B2 FeCo in Pm-3m; PBE; mean atomic volume: 11.5 A^3/atom; vs experiment: volume = 11.66 Å³/atom (diffraction)
Ta2W3CN4 in P3m1; PBE; mean atomic volume: 10.7 A^3/atom
Zn3S2Te in P3m1; optB88-vdW; stiffness matrix element C33: 118.2 GPa; stiffness matrix element C44: 21.39 GPa; Poisson's ratio (Hill): 0.320; polycrystalline longitudinal sound velocity: 4.543 km/s; speed of sound (shear waves, polycrystal): 2.338 km/s; elastic-constant Debye temperature TD: 274.9 K
strontium titanium lead oxide (Sr2TiPbO6) in Amm2; r2SCAN (remark: doubtful); me*: 0.77 m_0